Within LDA, NpCo2 (Fd-3m) is found to have a volume of 13 Å³/atom. In experiments on it, the volume is 14.56 Å³/atom (diffraction).